First-principles data

We ran r²SCAN on monoclinic NaBi7Cu7RuO8Se8 [Pm] and found that its atomic volume is 17.8 Å3/atom.

When CsNi16Al10Te2 [P4/mmm] is calculated with r²SCAN, the atomic volume is 14.0 Å3/atom.

We ran r2SCAN+rVV10 on orthorhombic strontium palladium oxide (Sr2PdO3) [Immm] and found that its bulk elastic modulus is 114 GPa.

We ran r2SCAN+rVV10 on the (031) surface of Lu3Pd [Pnma] and found that its electron work function is 3.56 eV.

We ran r2SCAN+U+rVV10 on monoclinic copper chromium oxide (CuCrO4) [P21/m] and found that its ΔHf is -1.34 eV per atom.

We ran r2SCAN+U on triclinic nickel osmium oxide (Ni37Os2O40) [P-1] and found that its magnetic moment per atom is 0.05 Bohr magnetons per atom.

We ran r2SCAN+rVV10 on VS [P2/c] and found that its shear modulus μ is 65 GPa and its modulus of elasticity is 160 GPa.

When tetragonal zirconium aluminum germanide (Zr5Al13Ge2) [I-4] is calculated with r²SCAN, the magnetic moment per atom is 0.00 Bohr magnetons per atom.

We ran r²SCAN on tetragonal ScSiSb [P4/nmm] and found that its density ρ is 5.24 g/cc, its energy relative to the most stable decomposition products is 263 meV/atom, its cohesive energy of the solid is 4.22 eV per atom and its electronic density of states at the Fermi level N(EF) is 0.56 per eV per atom.

We ran HSE06 with spin-orbit coupling on Ac4Bi2MgO4 [I4/mmm] and found that its offset of the lowest direct bandgap above the fundamental bandgap (HSE06 hybrid functional with spin–orbit interaction) is 0.00 eV and its SOC-induced band gap narrowing (HSE06) is 0.64 eV.

When anatase HfO2 is calculated with HSE, the calculated direct gap Eg^dir is 6.39 eV. Experiment gives HfO2 (phase not stated) a smallest direct gap of 5.9 eV.

When the (201) surface of CaTa2O6 [Pnma] is calculated with r²SCAN, the surface energy is 1.00 J m-2.

We ran r²SCAN on Li2BeS2 [Ibam] and found that its atomic volume is 14.8 Å3/atom.

We ran r²SCAN on tetragonal MnPd4 intermetallic [I4/m] and found that its density ρ is 10.69 g/cc, its energy relative to the most stable decomposition products is 9 meV/atom, its cohesive energy of the solid is 4.22 eV per atom and its electronic density of states at the Fermi level N(EF) is 0.97 per eV per atom.

We ran r²SCAN on trigonal ordered Ge0.5Si0.5O2 [P3121] and found that its density ρ is 3.50 g/cc, its energy relative to the most stable decomposition products is 49 meV/atom and its cohesive energy of the solid is 5.66 eV per atom.

When rhombohedral YZrAsS [R3m] is calculated with GGA-PBEsol, the density ρ is 5.92 g/cc, the energy relative to the most stable decomposition products is 77 meV/atom and the electronic density of states at the Fermi level N(EF) is 0.03 per eV per atom.

We ran r²SCAN on monoclinic bismuth scandium tin oxide (BiScSn6O16) [C2/m] and found that its atomic volume is 12.3 Å3/atom.

When cubic titanium iridium nitride (Ti9Ir7N2) [Pm-3m] is calculated with r²SCAN (remark: the magnetic order is undecided), the largest local moment is 0.21 μ_B, the saturation magnetization is 0.09 T, the magnitude of the spin polarization at the Fermi level is 54 % and the FM stabilisation energy against the most favourable competing order is -0.7 meV per magnetic atom.

When tetragonal strontium aluminum silicide (Sr3Al10Si2) [I4/mmm] is calculated with r²SCAN, the magnetic moment per atom is 0.00 Bohr magnetons per atom.

We ran r2SCANh on triclinic La16AgBiIn14O48 [P-1] and found that its magnetic moment per atom is 0.00 Bohr magnetons per atom.

We ran r²SCAN on PdGaSn [F-43m] and found that its atomic volume is 19.9 Å3/atom.

We ran r²SCAN on Ta3GaSi5 [C2] and found that its ΔHf is -0.42 eV per atom.

When triclinic CuZn6Be6SnS14 [P1] is calculated with r2SCANh, the magnetic moment per atom is 0.00 Bohr magnetons per atom.

We ran HSE on Ba3SiO [Pnma] and found that its calculated direct gap Eg^dir is 0.69 eV, its calculated band gap in the presence of spin-orbit coupling is 0.69 eV, its density ρ is 4.92 g/cc and its energy relative to the most stable decomposition products is -3 meV/atom. Experimentally, it has a band gap of 0.62 eV (orthorhombic inverse perovskite, ceramic, 300 K, diffuse reflectance).

When the (11-21) facet of hexagonal TbMgPd intermetallic [P-62m] is calculated with r²SCAN, the surface energy is 1.08 J m-2.

We ran r2SCAN+rVV10 on tetragonal GaSbO4 [P-421m] and found that its atomic volume is 10.7 Å3/atom.

When Ni2Cu4Sn5 [C2/c] is calculated with DFT-LDA, the bulk elastic modulus is 119 GPa.

When triclinic TeSeO5 [P-1] is calculated with r2SCAN+D4, the exfoliation energy normalised by in-plane area is 21.3 meV/Å^2 and the exfoliation energy without dispersion correction is 10.5 meV/Å^2.

When NaNb8In [P4mm] is calculated with r2SCAN+rVV10, the atomic volume is 19.5 Å3/atom.

When a triclinic ordered Mg0.25Cd0.5Zn0.25GeN2(010) slab [P1] (against: water) is calculated with r2SCAN+rVV10 (remark: about 0.5 eV more on a face of like energy), the ionization energy (IE) calculated with a semilocal XC functional is 5.89 eV and the electron affinity at the semilocal level is 3.71 eV.

We ran r²SCAN on Cs2MgZn2Te4 [Ibam] and found that its shear modulus μ is 11 GPa and its modulus of elasticity is 27 GPa.

We ran r²SCAN on the (001) facet of tetragonal YHf2Ir2 intermetallic [I4/mmm] and found that its electron work function is 3.43 eV.